formula, space group, system, theory, result, experiment
monoclinic GeP, C2/m, -, rVV10, average volume per atom 22.1 Å³/atom, "volume 20.75 Å³/atom (90 K, diffraction)"
D024 TiPd3, #194, -, "PET-OMat (a learned potential that was trained on PBE), at its own relaxed structure and not DFT's", ΔEf -0.65 eV/atom, "formation enthalpy -260 kJ/mol (powder, direct synthesis calorimetry)"
hexagonal perovskite Ba5Nb4O15, -, -, DFT (PBEsol), average volume per atom 14.1 Å³/atom, "volume 14.28 Å³/atom (298 K, diffraction)"
trigonal CaZn2P2, #164, -, DFT (PBEsol), ΔEf -0.72 eV/atom, -
alpha-beryllium sulfate, -, -, DFT (LDA), calculated bandgap 7.10 eV, -
Hg3AsS4Br, P63mc, on the r2SCAN structure, r2SCANh, calculated Eg (direct) 2.58 eV, -
B1 iron(II) oxide, -, -, PBE+U, Fe spin moment 3.44 Bohr magnetons, "ordered moment 4.03 μB (for Fe, for the composition Fe₀.₉₉O, at 8 K, by neutron diffraction, on a powder)"
calcite-type cadmium carbonate, -, -, BEEF-vdW, rigidity modulus μ of the isotropic aggregate 32.1 GPa; E_iso 85.3 GPa; isotropic Poisson's ratio 0.331; c11 157 GPa; c12 75.6 GPa; c13 59.8 GPa, -